Q: What does r²SCAN give for Sr2TiGeO6 [No. 123]?
A: The enthalpy of formation is -2.96 eV per atom.

Q: What does r²SCAN give for C15 HfZn2?
A: The largest local moment is 0.62 μB, the net magnetization is 0.26 T, the magnitude of the spin polarisation of the Fermi-level density of states is 4 % and the energy of the lowest non-ferromagnetic order relative to the ferromagnetic state is 37 meV per magnetic atom.

Q: What does HSE06 give for AgIn2Te3I [No. 1]?
A: The computed direct band gap is 1.64 eV and the computed SOC-corrected band gap is 1.42 eV.

Task: estimate the r²SCAN result for Zn3Al4Zr3N10 [No. 160].
Answer: theoretical density 5.15 g/cm³

Q: What does GW (G0W0 from r²SCAN) give for NaLi3S2 [P21/m] (start: r²SCAN)?
A: The computed electronic band gap is 5.83 eV.

Task: estimate the r²SCAN+rVV10 result for KBaScH6 [No. 174].
Answer: magnetic moment 0.00 μ_B/atom

Q: What does r²SCAN give for CuMgS4 [No. 14]?
A: The cell volume per atom is 17.9 A^3/atom.

Task: estimate the r²SCAN+rVV10 result for IrSn3As3 [No. 8].
Answer: cell volume per atom 23.3 A^3/atom

Q: What does a Pourbaix diagram (r²SCAN, with tabulated energies of ions and oxides) give for Heusler Pd2TiIn (pH: 7)?
A: The Gibbs free energy relative to the stable Pourbaix phases at 1.23 V and pH 7 is 3.25 eV per atom, the fraction of non-O, non-H atoms dissolved or released as gas at pH 7 and 1.23 V is 0.0 % and the volume ratio of oxygen-containing solid products to the parent phase at pH 7 and 1.23 V is 2.2.

Task: estimate the r²SCAN+rVV10 result for KI3Cl2 [No. 5].
Answer: cell volume per atom 36.5 A^3/atom

Task: estimate the r²SCAN result for Ca4SnTe5 [No. 87] (gap: HSE06, wavelength: 589, thickness: 500).
Answer: computed Kane energy parameter of the lowest vertical band-to-band transition 6.44 eV

Q: What does HSE06 give for Cs2AgScCl6 [No. 225]?
A: The computed electronic band gap is 4.90 eV.